First-principles data

Calculations on ordered Mg0.5Hg0.5S (#8) (ε_biax = +1% in the (001) plane) with r2SCANh yield a calculated Eg^dir of 2.032 eV.
Calculations on SrHOCl (#186) (ε_biax = +1.5% in the (11-20) plane) with PBEsol+D3 yield a calculated Eg^dir of 4.805 eV.
Calculations on Sn2GeSeTe2 (#156) (ε_biax = -2% in the (0001) plane) with GGA-PBEsol (remark: doubtful: the gap is so narrow that the bands may be crossed or inverted) yield a calculated Eg^dir of 0.335 eV.
Calculations on OF2 (#62) with HSE06+D3(BJ) yield a calculated Eg^dir of 5.438 eV.
Calculations on Ag3TlGa2Se6 (#82) with HSEsol yield a calculated Eg^dir of 0.810 eV.
Measurements on CH6BF4N3 (R3m) at ambient pressure find an optical gap of 6.42 eV (UV transmission cut-off edge). With HSE06+D3, we obtain for CH6BF4N3 (#160) (pressurized to 6 GPa) a calculated Eg^dir of 7.395 eV and a hole effective mass mh* harmonically averaged over directions of 2.584 m₀.
Calculations on Sr2NCl (Fd-3m) with vdW-DF-cx yield a calculated Eg^dir of 1.477 eV.
Calculations on La3InTe6 (#160) with HSE06+D3(BJ) yield a calculated Eg^dir of 1.321 eV.
With AK13, we obtain for CaPb2Te2Se (#71) a calculated Eg^dir of 1.945 eV.
When TeO2 (alpha-TeO2 (paratellurite), P41212) is measured, the smallest direct gap is 3.79 eV (powder, diffuse reflectance spectroscopy). Calculations on TeO2 (#113) with LDA yield a calculated Eg^dir of 3.631 eV.
Calculations on NaS2TaO7 (#63) with HSE06+D3(BJ) yield a calculated Eg^dir of 3.976 eV and a 50th-percentile optical transition energy of 9.353 eV.
Calculations on ordered BiSbSe0.5Te2.5 (#8) (shear strain of +4.5% between the [100] and [010] directions) with LDA yield a calculated Eg^dir of 0.156 eV.
Calculations on C2Cl4N3P (#63) (ε_biax = -0.5% in the (001) plane) with r2SCAN+D3(BJ) yield a calculated Eg^dir of 3.960 eV.
In the lab, unstrained CuBS2 (I-42d) shows a band gap of 3.61 eV (powder, UV-Vis diffuse reflectance). With HSE, we obtain for chalcopyrite CuBS2 (ε_biax = +0.8% in the (100) plane) a calculated Eg^dir of 2.827 eV, a strain energy per atom of 0.947 meV/atom and a mean in-plane stress (negative in compression) of 1.465 GPa.
With HSE06+D3, we obtain for C16H8F6O6S2 (#2) (pressurized to 1.5 GPa) a calculated Eg^dir of 2.590 eV.
Calculations on ordered Mg0.25Cd0.25Zn0.5Se0.5S0.5 (#8) with HISS+SOC yield a calculated Eg^dir of 2.867 eV and a hole effective mass mh* harmonically averaged over directions of 0.486 m₀.
Calculations on BaSr2Ti3O9 (#123) with HSE yield a calculated Eg^dir of 3.444 eV.
With r2SCANh, we obtain for ScSiSe3 (R-3) (+4.5% biaxial strain in the (0001) plane) a calculated Eg^dir of 2.244 eV.
With HSE, we obtain for ordered Mg0.25Cd0.75S0.5Se0.5 (#160) (+3% biaxial strain in (0001), no Poisson relaxation) a calculated Eg^dir of 1.255 eV, a strain energy per atom of 17.78 meV/atom and a mean in-plane stress (negative in compression) of 4.523 GPa.
Calculations on Cs2SiF6 (#225) with mBEEF yield a calculated Eg^dir of 8.001 eV.
With TM, we obtain for B8P6SbAs (Amm2) (-3.6% uniaxial strain along [001]) a calculated Eg^dir of 0.718 eV.
In experiments on FeP4 (monoclinic, P21/c), the band gap is 0.32 eV (300 K, thermal gap, twice the resistivity activation energy, resistivity vs temperature). Calculations on FeP4 (C2221) with GGA-PBEsol yield a calculated Eg^dir of 1.088 eV.
Calculations on ScGaH4F2 (#139) with GGA-PBEsol yield a calculated Eg^dir of 2.174 eV.
With r2SCAN0, we obtain for InCuTiCl6 (#149) (ε_biax = +0.75% in the (0001) plane) a calculated Eg^dir of 2.428 eV.